Simulation summary

lithium boronitride (space group C2/c) by HSE => computed direct band gap 4.68 eV
cesium metatantalate (space group R-3) by r²SCAN => volume 18 Å^3/atom
CsLi(N3)(OH) (space group Pnma) by r²SCAN => volume 16 Å^3/atom
Na3CaW4O7N5 (space group P1) by r²SCAN+rVV10 => wavenumber of the softest optical phonon 66 cm^-1, top of the phonon spectrum at Γ with the LO–TO correction applied 1087 cm^-1, combined spectral width of the hyperbolic regions 663 cm^-1, ω_min of the polar optical modes 66 cm^-1
barium zinc tungstate (space group Fm-3m) by r²SCAN => modulus of rigidity 62 GPa, Young's modulus 162 GPa
NiPtCuGa (space group P4/nmm) by GGA-PBEsol => E_form -0.3 eV per atom
antiperovskite Ca3SnO (space group Pm-3m) by HSE => E_form -1.7 eV per atom
Hg3SnF6 (space group Pnnm), no spin by r²SCAN => theoretical density 7.89 g/cc, cohesive energy per atom 2.93 eV per atom
ScIn2P3S12 (space group I-4) by r²SCAN+rVV10 => magnetic moment 0.0 Bohr magnetons per atom
NaPb2BiTe4 (space group P2/m) by r²SCAN+rVV10 => magnetic moment 0.0 Bohr magnetons per atom
Ba3LuSb2O9 (space group Immm), gap: G0W0, wavelength: 311, thickness: 500 by G0W0@r²SCAN => computed G₀W₀ quasiparticle gap to which the spectrum is aligned 3.36 eV
Hf3HgB4 (space group Pmmm) by r²SCAN => phonon contribution to the resistivity at T = 300 K along the best-conducting axis 16.15 μΩ cm, resistivity anisotropy ρ_max/ρ_min 1.35, ρph(77 K) from Ziman's formula with r2SCAN 2.17 μΩ cm, r2SCAN phonon-limited TCR at 300 K 0.46 % per K, Drude mean free time of electrons at 300 K from the r2SCAN functional 32.5 fs, r2SCAN plasma frequency 2.85 eV
calcium aluminum silicon nitride (space group Cc), wavelength: 1064 by crystal optics for second-harmonic generation (r²SCAN's bands, shifted to HSE06's gap) => Δn at 1064 nm 0.039, shortest phase-matched second-harmonic wavelength 537 nm
K2TeCl4 (space group I4/mmm) by an independent-particle absorption spectrum (r²SCAN, shifted to HSE06's gap) => high-frequency dielectric constant ε∞ in the independent-particle approximation 3.39, Abbe number Vd 17.7, polarization anisotropy of the absorption onset 0.30 eV, computed optical absorption edge minus bandgap 0.28 eV
SrCd2P2 (space group P-3m1) by a calculation of masses (PBEsol's bands fitted to HSE06's, without spin-orbit coupling) => assured electron DOS mass mde calculated with the HSE06 hybrid functional 0.13 m_0, limited electron density-of-states effective mass (HSE06) 0.13 m_0
Mg3Ga4Se4S5 (space group P-3m1) by r²SCAN+rVV10 => E_form -1.1 eV per atom
Ba5Te4I4Cl2 (space group P4/n) by r²SCAN+rVV10 => magnetic moment 0.0 Bohr magnetons per atom
rock-salt lithium hydride by r²SCAN+rVV10 => volume 8 Å^3/atom; vs expt.: volume = 8.45 Å³/atom (diffraction)
La2GeI2 (space group P-3m1) by HSE => computed E_gap 0.7 eV
CdIn2GeN4 (space group I-42m), temperature: 300 by Boltzmann equation in PET-MAD, on a structure that the potential relaxed and DFT didn't => relative coherence contribution to the lattice thermal conductivity at 300 K (BTE, machine-learned potential) 0.0 %, proportion of heat-carrying phonon scattering due to 4-phonon interactions at 300 K (Peierls-Boltzmann equation, machine-learning force field) 7 %, phonon mean free path at 50% cumulative lattice thermal conductivity at 300 K (BTE, machine-learning potential) 228.9 nm, κph(300 K) along a from Boltzmann transport with a machine-learned force field 34.63 W m-1 K-1, lattice thermal conductivity κb at 300 K from BTE calculations with an ML potential 34.63 W m-1 K-1, lattice thermal conductivity κL in the c direction at 300 K from the phonon BTE with a machine learning interatomic potential 31.36 W m-1 K-1
ScZrN2 (space group P4/mmm) by phonons alone in r²SCAN, at 300 K => r2SCAN electron mean free path at 300 K 10.7 nm
InGeSbO6 (space group P312) by r²SCAN => volume 11 Å^3/atom
LiPd2Cu (space group P4/mmm) by GGA-PBEsol => computed E_gap 0.0 eV
BaMg2Pb2 (space group P4/nmm) by r²SCAN+rVV10 => magnetic moment 0.0 Bohr magnetons per atom
PdAu3Hg2Tl (space group R-3m) by GGA-PBE => volume 21 Å^3/atom
SrAlSi3 (space group I4mm) by r²SCAN => theoretical density 3.25 g/cc, energy above the convex hull of competing phases 154 meV atom⁻¹, cohesive energy per atom 4.03 eV per atom, D(EF) 0.26 per eV per atom
Zn2Ga2Te5 (space group Imm2), temperature: 300, grain: 50 by Boltzmann equation in r²SCAN => isotropic average of the lattice thermal conductivity tensor at 300 K (Boltzmann transport, r2SCAN meta-GGA) 4.42 W m-1 K-1, lattice thermal conductivity κL at 300 K with 50 nm grains (r2SCAN) 2.3 W m-1 K-1
RbRh2H7 (space group Cmmm) by r²SCAN+rVV10 => volume 9 Å^3/atom
LaMg2I7 (space group C2/m) by r²SCAN+rVV10 => computed direct band gap 2.44 eV, computed band gap with SOC 2.03 eV
Na2SrGeO4 (space group Cmc2_1) by r²SCAN => maximum electromechanical coupling coefficient k_t² 5.6 %, maximum longitudinal piezoelectric strain coefficient 14.9 pC/N, piezoelectric coefficient e33 along the direction of its maximum 0.83 C/m2, max. clamped-film piezoelectric constant e31,f 1.16 C/m2, piezoelectric voltage coefficient g33 along the direction of its maximum 115.6 mV m/N, maximum piezoelectric energy-harvesting FOM (e31,f)²/(ε_0ε_r) 10.5 GPa
LiMg2Tl5 (space group R-3m) by r²SCAN => theoretical density 8.73 g/cc, cohesive energy per atom 1.97 eV per atom, D(EF) 0.42 per eV per atom
CaIrO3-type NaOsO3 by r²SCAN => volume 11 Å^3/atom